Calculated properties

AgBa$_3$TeO$_6$F (P2$_1$/m)
functional: hybrid DFT (HSE06)
theoretical band gap: 2.5 eV

AgLaSrTe$_3$ (Pnma)
functional: DFT (r2SCAN)
shear modulus G: 17 GPa
E-modulus: 45 GPa

ScTlS$_2$(0001) surface (R-3m)
functional: DFT (r2SCAN)
surface energy γ: 0.2 J m⁻²

Ag$_2$NaTe$_2$(10-13) surface (P-3m1)
functional: DFT (r2SCAN)
surface energy γ: 0.3 J m⁻²

FeWSi (Ama2)
functional: DFT (r2SCAN)
E$_{form}$: -0.3 eV/atom

Zn$_2$P$_2$S$_6$ (P-1)
functional: r²SCAN+rVV10
calculated density: 3.01 g cm⁻³
atomization energy per atom: 3.40 eV/atom
experiment: Zn2P2S6 (monoclinic, C2/m): density = 3.207 g/cm³ (calculated from lattice parameters, X-ray)

Ta2ReB2 (Pmmn), (001) surface
functional: RPBE
RPBE molecular adsorption energy of N$_2$: -1.46 eV

RhBa$_{24}$Sb$_5$I$_{30}$ (C2/m)
functional: HSEsol
bandgap calculated with spin–orbit coupling (SOC): 1.83 eV
calculated density: 4.43 g cm⁻³
ΔE vs. competing phases: 28 meV atom⁻¹

ilmenite-type BiNaO$_3$
functional: hybrid DFT (HSE06)
mean atomic volume: 14 Å³/atom
experiment: volume = 14.30 Å³/atom (diffraction)

Zn$_3$HgTe$_4$ (Pm)
functional: r²SCAN+rVV10
shear modulus G: 21 GPa
E-modulus: 55 GPa

TaSe2S (P21/m)
functional: DFT (r2SCAN)
net magnetic moment μ: 0.0 μB per atom

Sn$_7$Sr$_8$AsO$_{24}$(211) surface (P1)
functional: DFT (r2SCAN)
remark: may be polar
surface energy γ: 1.2 J m⁻²

Ti$_6$Mg$_{21}$O$_{26}$ (Fm-3m)
functional: DFT (r2SCAN)
net magnetic moment μ: 0.0 μB per atom

Zr$_3$Hf$_4$PbO$_{16}$ (P1)
functional: DFT (r2SCAN)
bulk modulus: 191 GPa

HgSb$_2$O$_6$ (P-31m)
functional: DFT (r2SCAN)
mean atomic volume: 13 Å³/atom

Hg$_2$Rh$_4$Mg$_5$ (R-3m)
functional: DFT (r2SCAN)
net magnetic moment μ: 0.0 μB per atom

BeLi$_2$SiC$_2$(110) surface (I-42d)
functional: DFT (r2SCAN)
surface energy γ: 1.4 J m⁻²

CaFe$_4$As$_2$O$_{24}$S$_4$ (P1)
functional: r²SCAN+rVV10
E$_{form}$: -1.7 eV/atom

PbW$_{12}$V (I4/mmm)
functional: DFT (r2SCAN)
E$_{form}$: 0.1 eV/atom

SnFe$_2$Rb$_2$Si$_5$O$_{16}$ (P1), neutral V$_{\mathrm{O}}$, O-rich chemical potentials
functional: r²SCAN+U
E$_{form}$: 2.5 eV

CsTe$_4$ (P2$_1$/c)
functional: r²SCAN+rVV10
E$_{form}$: -0.5 eV/atom

Sm2YAu3Sb4 (I-42d)
functional: DFT (r2SCAN)
E$_{form}$: -1.0 eV/atom

LiTiRhGe (F-43m)
functional: DFT (r2SCAN)
E$_{form}$: -0.8 eV/atom

PaSc$_7$Bi$_7$AcSr$_{16}$O$_{48}$ (P-1)
functional: hybrid DFT (HSE06)
E$_{form}$: -2.6 eV/atom

BiNa$_6$S$_2$(01-11) surface (P-3m1)
functional: r²SCAN+rVV10
work function: 2.9 eV

Ag$_3$AsS$_4$ (Pmn2$_1$)
functional: r²SCANh
E$_{form}$: -0.2 eV/atom

MoZr$_{22}$CaO$_{24}$N$_{16}$ (Pm)
functional: r²SCANh
calculated density: 5.01 g cm⁻³

Nb5Ge3 (I4/mcm)
functional: DFT (r2SCAN)
calculated density: 8.50 g cm⁻³
ΔE vs. competing phases: 13 meV atom⁻¹
atomization energy per atom: 6.02 eV/atom
Fermi-level density of states: 0.45 per eV per atom
experiment: density = 8.55 g/cm³ (W5Si3 type, X-ray density)

hexagonal Co$_2$Ge (P6$_3$/mmc)
functional: DFT (r2SCAN)
maximum local magnetic moment: 1.57 μ_B
net magnetization: 0.00 T
abs(P(E$_F$)): 0.00 %
ferromagnetic stabilization energy relative to the lowest competing magnetic order: -40 meV per magnetic atom

Sr3LaAl2Ta2O12 (Pn-3m), (100) surface
functional: DFT (r2SCAN)
surface energy γ: 1.3 J m⁻²

MnP-type RhGe(010) surface
functional: DFT (r2SCAN)
surface energy γ: 1.6 J m⁻²

ZrLaRbO$_4$ (P-42$_1$m)
functional: DFT (r2SCAN)
mean atomic volume: 17 Å³/atom